When monoclinic In₂GaAl₂As₅ (Cm) is calculated with PET-MAD-S 1.6 (machine-learned potential), the bulk modulus is 62 GPa.
When orthorhombic NbVP₂ (Imm2) is calculated with PET-MAD-S 1.6 (machine-learned potential), the volume is 15 Å³ per atom.
When a neutral magnesium-on-cadmium antisite (Mg_Cd) in tetragonal MgCdF₄ (P4/mmm) (24 atoms per supercell, pure elements as reference) is calculated with MACE-MPA-0+D3(BJ) (machine-learned potential), the defect formation energy is -3.6 eV.
When the (100) facet of monoclinic YAl₄N₅ (C2/m) (t_film = 17.4 Å) is calculated with DFT-LDA, the work function is 5.3 eV.
We ran vdW-DF on Ti substituting for Hf in HfZrSe2Te2 (P-3m1) (1 in 4) (remark: doubtful: it includes the strain energy of another functional's geometry) and found that its substitution energy is 0.4 eV.
When the (001) facet of bcc In (t_film = 9.5 Å) is calculated with DFT (PBE), the surface energy is 0.4 J/m². Experimentally, In (I4/mmm) has a mean surface energy of 0.6 J/m².
When rhombohedral Na₆CuAgO₄ (R3̄) is calculated with DFT (PBE) (remark: doubtful: the cell and its end members may not have kept one structure), the energy of mixing from Na3CuO2 and Na3AgO2 in the R-3c structure is 3.182 meV/atom.
When Zr substituting for Nb (site 2 of 3) in NbSiC2 (P3m1) (1 in 9) is calculated with DFT (PBEsol), the lattice constant a is 3.225 Å, the lattice constant c is 16.33 Å, the mean distance from the doped site to its 4 nearest neighbours is 2.164 Å and the change in volume per atom is 0.946 %.
When thortveitite-type In2Ge2O7 (C2/m) is calculated with PBEsol+D3(BJ) (remark: doubtful: it includes the strain energy of another functional's geometry), the energy of formation is -1.6 eV per atom.
We ran r2SCAN meta-GGA on monoclinic FeCoPd₄ (Cm) and found that its density of states within about 0.4 eV of the Fermi level is 0.697 states/eV per atom, its spin polarisation near the Fermi level is -63.09 % and its largest spin moment on one atom is 3.326 μB.
When the (010) surface of PtPdSi2 (P21/m) (3.6 Å film) is calculated with DFT-LDA, the density of states within about 0.2 eV of the Fermi level is 0.645 states/eV per atom.
When the (100) facet of monoclinic HfTiO₄ (C2/m) (t_film = 10.0 Å) is calculated with DFT (PBE), the ionization potential is 6.0 eV.
When a neutral O interstitial in Li6GeMoO8 (P2) (32-atom cell) is calculated with DFT (PBE), the calculated widest gap near the Fermi level is 1.238 eV and the calculated gap between filled and empty levels is 1.238 eV.
We ran DFT (PBEsol) on the (112̄0) facet of AlB2-type LuB₂ (t_film = 8.0 Å) and found that its work function is 3.5 eV.
When rhombohedral Mg₂Zn₂TeSe₃ (R3m) is calculated with MACE-MPA-0 (machine-learned potential), the shear modulus (Hill average) is 18.34 GPa, the Young's modulus (Hill average) is 48.43 GPa, the elastic constant C11 is 72.18 GPa, the elastic constant C12 is 31.45 GPa, the elastic constant C13 is 27.27 GPa and the elastic constant C33 is 88.90 GPa.
When the (110) facet of cubic MoOS (F4̄3m) (t_film = 5.9 Å) is calculated with DFT (PBE) (remark: doubtful), the largest spin moment on one atom is 1.639 μB.
We ran SevenNet-0 (machine-learned potential) on rhombohedral LaOF (R-3m) and found that its energy of formation is -3.9 eV per atom. As measured, LaOF (R-3m) has a formation enthalpy of -1211 kJ/mol (powder, 298 K, oxide melt drop solution calorimetry).
When the (100) facet of MnP-type NiSi (t_film = 5.1 Å) is calculated with DFT (PBEsol), the work function is 4.9 eV. Experimentally, NiSi (Pnma) has a work function of 4.82 eV.
When lithium replacing sodium (Li_Na) in rock-salt NaF (Fm3̄m) (1 out of 16) is calculated with DFT (PBEsol), the substitution energy is -0.2 eV.
When fluorite-type ScH₂ (Fm3̄m) is calculated with DFT-LDA, the density of states within about 0.2 eV of the Fermi level is 0.246 states/eV per atom and the mean Fermi velocity is 5.420 10⁵ m/s.
We ran DFT (PBEsol) on the (010) facet of monoclinic PtPdSe₄ (P2₁/c) (t_film = 5.9 Å) and found that its ionization potential is 5.2 eV.
We ran rSCAN on the (100) surface of LaCu2Si2 (I4/mmm) (6.2 Å film) and found that its density of states within about 0.2 eV of the Fermi level is 0.563 states/eV per atom.
When monoclinic Si₄C₂SnGe (Pm) is calculated with DFT (PBE), the mean distance from Ge to its 3 nearest neighbours is 2.097 Å and the mean distance from Sn to its 3 nearest neighbours is 2.234 Å.
We ran HSE06@PBE on a neutral vacancy on the selenium sublattice (V_Se) (site 1 of 3) in a sheet of Sn₂PtS₃Se₃ (27-atom supercell) (remark: doubtful) and found that its electron affinity is 4.5 eV.